Computed values

[HSE06] BeCd2SeTe2 in Imm2: mean atomic volume = 28 Å3/atom
[HSE06] CdMn3Se2Te2 in R3m, at 1 GPa (remark: not the ground state): maximum spin magnetic moment on a single atom = 4.657 μB
[PBEsol] theta-Al₂Cu in I4/mcm: E_form = -0.2 eV/atom [experimental value: formation enthalpy -9.75 kcal/mol (298 K)]
[PBEsol+SOC] Ti₂TaV₃C₄ in P3̄m1, at p = 16 GPa: density of states N(E) averaged over approximately EF ± 0.2 eV = 0.537 states/eV per atom, maximum spin magnetic moment on a single atom = 0.535 μB, max. abs. orbital moment on a single atom = 0.001 μB
[PET-OMAD-S (machine-learned potential)] Cu9In2Ge in P4/mmm, +2% biaxial strain in the (110) plane: mean atomic volume = 13 Å3/atom
[PBEsol] NaScTe₂ in P6₃/mmc: bulk modulus = 35 GPa
[r²SCAN] Zr₂WRu₃Si₃ in Amm2, biaxially strained by +1.5% in the (001) plane: cell parameter a = 3.789 angstrom, cell parameter along the b axis = 11.14 angstrom, c-axis lattice parameter = 6.578 angstrom, volumetric mass density = 9.016 g/cm^3, average nearest-neighbor distance = 2.531 angstrom, minimum distance from Si to its nearest neighbors = 2.421 angstrom
[EAM (force field)] L12 TiCo3 in Pm-3m, -0.75% uniaxial strain along [111]: energy difference ΔE with respect to the unstrained lattice = 0.499 meV atom⁻¹, applied uniaxial stress (σ > 0 for tension) = -1.702 GPa
[r²SCAN] VPt₃ in Pmmn: density of states N(E) averaged over approximately EF ± 0.2 eV = 0.823 states/eV per atom
[PET-MAD-S 1.6+D3(BJ) (machine-learned potential)] K2ScTlCl6 in R3: mean atomic volume = 30 Å3/atom
[DD-r2SCANH] 2H delafossite AgAlO₂, biaxially strained by +1.2% in the (112̄0) plane: threshold energy for strong absorption (10 per micrometer) = 4.820 eV, reflectivity R(λ = 589 nm) = 13.52 %, n at 589 nm = 2.163, k (589 nm) = 0.000, n at 193 nm = 1.540, k (193 nm) = 1.803
[PBEsol] SrCuSn in P6₃/mmc: density of states N(E) averaged over approximately EF ± 0.2 eV = 0.906 states/eV per atom, VRH shear modulus G = 19.54 GPa, polycrystalline Young's modulus (Hill) = 51.52 GPa, C11 = 90.25 GPa, C12 = 53.29 GPa, C13 = 35.06 GPa
[LDA] CS2 in Cmce (remark: doubtful: it relaxed to a cell whose proportions differ from the given one's by over 8%): electron band mass = 0.59 m_e
[LDA] Pb2RuTaO6 in P4/mmm: calculated band gap = 0.0 eV
[HSE12s] ZrTaNbMoS₈ in Pmm2: magnetic moment = 0.1 μ_B/atom
[r2SCAN+rVV10] HfZrSnTe₆ in P3m1, biaxially strained by +0.8% in the (112̄0) plane: density of states N(E) averaged over approximately EF ± 0.2 eV = 0.207 states/eV per atom, energy difference ΔE with respect to the unstrained lattice = 0.608 meV atom⁻¹, mean in-plane stress (negative in compression) = 0.435 GPa
[r²SCAN] HfO₂ in Pca2₁, under uniaxial strain of -2.25% in the [001] direction, other dimensions fixed: direction-averaged hole mass mh (harmonic mean) = 2.007 m_e, applied uniaxial stress (σ > 0 for tension) = -9.152 GPa
[rev-vdW-DF2] ScHSSe in Cmc2₁ (remark: without LO-TO splitting): ω_max(Γ) = 2254 cm-1
[PBEsol] Ba3Au2Zn2P4 in P-3m1, at 6 GPa: density of states N(E) averaged over approximately EF ± 0.4 eV = 0.196 states/eV per atom
[PET-OMAD-S (machine-learned potential)] NiSbSn in R3̄m, under biaxial strain of -1.5% in the (0001) plane, other dimensions fixed: energy difference ΔE with respect to the unstrained lattice = 5.555 meV atom⁻¹, mean in-plane stress (negative in compression) = -3.028 GPa
[HSE06] CoCu15 in P-6m2: calculated band gap = 0.0 eV
[r²SCAN] Ni₂CuPb in Pmmn (remark: doubtful: the average over energy may be far from the value at the Fermi level itself, and can even change the other way): density of states N(E) averaged over approximately EF ± 0.2 eV = 0.531 states/eV per atom
[SevenNet-l3i5 (machine-learned potential)] CuCo7 in P-6m2: wavenumber of the lowest-lying optical phonon at the Brillouin zone centre (negative if imaginary) = 76.55 cm-1
[OFR2] HfNb₂In in P4/mmm (remark: doubtful): Fermi velocity averaged over the Fermi surface = 2.716 10⁵ m/s
[PBEsol] InAlB₂P₄ in P3m1, under biaxial strain of -4.5% in the (0001) plane, other dimensions fixed: density of states N(E) averaged over approximately EF ± 0.2 eV = 0.263 states/eV per atom, energy difference ΔE with respect to the unstrained lattice = 48.85 meV atom⁻¹, mean in-plane stress (negative in compression) = -10.74 GPa
[PET-OMat-S (machine-learned potential)] NiAgAl₃ in Cm: wavenumber of the lowest-lying optical phonon at the Brillouin zone centre (negative if imaginary) = 96.48 cm-1
[r²SCAN] CrBrI₂ in Amm2 (remark: not the ground state): maximum spin magnetic moment on a single atom = 3.143 μB
[B1WC] Fe₂Al₃Ga in C2: calculated band gap = 1.0 eV
[r²SCAN] NiPtTe₁₀ in C2/m, biaxially strained by +2% in the (001) plane: density of states N(E) averaged over approximately EF ± 0.4 eV = 0.402 states/eV per atom, energy difference ΔE with respect to the unstrained lattice = 6.234 meV atom⁻¹, mean in-plane stress (negative in compression) = 1.604 GPa
[HSE06] GeSb₂S₄ in I4̄m2: calculated band gap = 0.0 eV
[HSE06+D3(BJ)] Nb₂CSe₂ in R3̄m, initial structure: R3̄m: density of states N(E) averaged over approximately EF ± 0.2 eV = 0.184 states/eV per atom, VRH shear modulus G = 60.70 GPa, polycrystalline Young's modulus (Hill) = 148.7 GPa, E − E(P3̄m1) = 7.81 meV atom⁻¹, Hill-averaged Poisson ratio = 0.225
[r²SCAN] CsH5P2O8 in P-1, +3% biaxial strain in the (100) plane: mean atomic volume = 13 Å3/atom [experimental value: unstrained CsH5P2O8 (P-1): volume 12.22 Å³/atom (diffraction)]